Li6HgO4 (P42/nmc) by SCAN -> mean electron effective mass 0.58 electron masses
Ni2CuAl3 (P4mm), +2.4% [001] uniaxial strain, lateral dimensions fixed by DFT (PBEsol) -> mean distance to the nearest neighbour 2.463 Å, shortest distance from Ni to its first shell of neighbours 2.396 Å, longest distance from Ni to its first shell of neighbours 3.022 Å
Pb2FeNbO6 (Pmm2) by DFT (PBE) -> hole mass (harmonic mean over directions) 3.237 m_e
ZrSeTe, nanosheet by DFT (PBE) (remark: doubtful) -> ionization potential 5.55 eV
SnGeSi2O8 (Immm) by DFT (PBEsol) -> lowest optical phonon at the zone centre (negative if imaginary) 132.4 cm⁻¹, mean electronic relative permittivity 3.995, long-wavelength refractive index (mean over directions) 1.999
SiGe (Pmma) by DFT (PBE) -> volume 21.9 Å³ per atom
zinc oxide (P42/mnm) by DFT (PBEsol) -> elastic constant C33 237.8 GPa, elastic constant C44 37.68 GPa, Poisson's ratio (Hill average) 0.378, longitudinal speed of sound in a polycrystal 5.791 km/s, transverse speed of sound in a polycrystal 2.562 km/s, elastic Debye temperature 371.5 K [expt.: ZnO (P63mc): longitudinal speed of sound = 5.96 km/s (Voigt-Reuss-Hill average of measured elastic constants), Debye temperature = 414 K (calorimetric, T→0 limit from published cryogenic heat capacities); ZnO (wurtzite, P63mc): transverse speed of sound = 2.833 km/s (single crystal, 293 K, Hill average from single-crystal constants, ultrasonic pulse); ZnO (zincite, P63mc): Poisson's ratio = 0.357]
Ti4ZnGeC2 (P-6m2) by PET-OMat-S (machine-learned potential) -> volume 13.7 Å³ per atom
Mg2CdBiCl3 (P4/mmm) by DFT (PBE) -> density 4.299 g/cm³, mean distance to the nearest neighbour 2.806 Å, lattice constant a 5.736 Å, lattice constant c 5.592 Å, mean distance from the Bi site to its 6 nearest neighbours 2.844 Å
WTi3Si2Ge2 (Pm), (001) plane strained biaxially by -3.6% by DFT (r2SCAN) -> volume 14.7 Å³ per atom
YInSi2O7 (C2), -1% uniaxial strain parallel to [001] by DFT (PBE) -> longest distance from In to its first shell of neighbours 2.220 Å, mean transverse strain 0.334 %
HfTi3O8 (C2/m), (100) plane strained biaxially by +3% by hybrid DFT (HSE06) -> computed band gap 3.33 eV